DFT results

r2SCAN+rVV10 gives K2AgFeI6 (#14) a density of 4.74 g/cm³, an energy above competing phases of 39 meV/atom and a cohesive energy of 2.69 eV/atom.
r2SCAN+rVV10 predicts that VFe3Ni4 (I4/mmm) has a density of 8.41 g/cm³, an energy above competing phases of 27 meV/atom, a cohesive energy of 5.04 eV/atom and a states at Fermi level of 0.41 per eV per atom.
HSE06+D3 gives NaPb2IF4 (P4mm) a net magnetic moment of 0.00 μB/atom.
r2SCAN meta-GGA gives KLi4Br5 (#9) a cohesive energy of 3.13 eV/atom.
PET-OMat, harmonic (on a structure that the potential relaxed and DFT didn't) predicts that CoO2 (Pbcn) has a lowest optical phonon at Γ (negative if imaginary) by a learned potential of 201 cm⁻¹, a highest phonon at Γ without the LO shift by a learned potential of 670 cm⁻¹, a lowest phonon among the waves that double the cell (negative if imaginary) by a learned potential of 125 cm⁻¹, a most imaginary phonon (negative, or 0 if there is none) by a learned potential of 0 cm⁻¹, a top of the phonon spectrum by a learned potential of 670 cm⁻¹ and a mean phonon frequency by a learned potential of 416 cm⁻¹.
DFT (PBE) gives UPtIn (P63/mmc) a volume of 20.7 Å³/atom.
r2SCAN meta-GGA predicts that KCu2Au3 (#191) has a net magnetic moment of 0.00 μB/atom.
HSE06 hybrid DFT predicts that K2Ba2OTe2 (I4/mmm) has a calculated least direct gap of 2.87 eV.
r2SCAN meta-GGA gives MnCr2O5 (#15) a volume of 9.7 Å³/atom.
GW (G0W0@r2SCAN) gives spinel Ho2CdS4 (remark: 4f levels left out) a calculated band gap of 2.70 eV.
r2SCAN meta-GGA predicts that Ba2FeRuO6 (#186) has a density of 6.43 g/cm³, an energy above competing phases of -10 meV/atom and a cohesive energy of 5.40 eV/atom.
vdW-DF3-opt2 gives KPdO (#67) (remark: the magnetic order is undecided) a net magnetic moment of 0.06 μB/atom.
HSE06 hybrid DFT gives NaCl-type strontium selenide a calculated band gap of 3.10 eV. Experiment gives it a band gap of 3.81 eV (NaCl structure, 2 K, indirect, X-Gamma).
evGW0 from r2SCAN gives Rb5(AsO4)(ClO4)2 (#160) a least direct gap by evGW0 of 6.85 eV.
r2SCAN+rVV10 gives Zr2AsSe2 (#166) a calculated band gap of 0.00 eV.
r2SCAN meta-GGA predicts that NaHg (P63/mmc) has a net magnetic moment of 0.00 μB/atom.
HSE06 with spin-orbit coupling gives defect chalcopyrite cadmium indium telluride (#82) a band gap with spin-orbit coupling in HSE06 of 1.47 eV, a split-off energy of the valence edge in HSE06 of 0.919 eV, a spin splitting at the valence edge in HSE06 of 1 meV, a Rashba coefficient of the valence edge in HSE06 of 0.19 eV Å, a spin splitting at the conduction edge in HSE06 of 1 meV and a Rashba coefficient of the conduction edge in HSE06 of 0.21 eV Å. Measurements on CdIn2Te4 (I-4) find a band gap of 1.15 eV (indirect).
r2SCAN+rVV10 gives NaOH (Ama2) a volume of 9.3 Å³/atom. In experiments on NaOH (P21/m), the volume is 10.98 Å³/atom (diffraction).
a learned potential, on a structure that the potential relaxed and DFT didn't predicts that beryllium arsenide (#122) has a volume by a learned potential, on a structure that it relaxed and DFT didn't of 14.56 Å³ per atom, a formation energy by a learned potential, on a structure that it relaxed and DFT didn't of -0.204 eV per atom and an energy above rivals by a learned potential, on a structure that it relaxed and DFT didn't of -45 meV per atom.
r2SCAN+rVV10 gives PbMgBr4 (#88) a density of 5.04 g/cm³, an energy above competing phases of 59 meV/atom and a cohesive energy of 3.13 eV/atom.
r2SCAN+rVV10 gives LiAlTe2 (P41212) a net magnetic moment of 0.00 μB/atom.
r2SCAN meta-GGA gives TaV2C2P (#194) a shear modulus of 176 GPa and a Young's modulus of 427 GPa.
DFT (PBE) gives TiAl2Si (I-4m2) a shear modulus of 89 GPa and a Young's modulus of 213 GPa.
r2SCAN+U predicts that iron(III) iodide (#167) has a density of 5.27 g/cm³ and an energy above competing phases of 136 meV/atom.